First-principles data

HfZrCN [P4/mmm]; PBE; volume: 12.3 Å³ per atom
beta-Mg2Si; PBEsol; volume: 21.1 Å³ per atom; vs observed: volume 21.22 Å³/atom (diffraction)
LaAl2Ge2 [P-3m1]; r2SCAN; volume: 22.5 Å³ per atom; vs observed: volume 22.43 Å³/atom (diffraction)
Ga2ScInN4 [R-3m]; PET-MAD-S 1.6 (machine-learned potential); volume: 10.6 Å³ per atom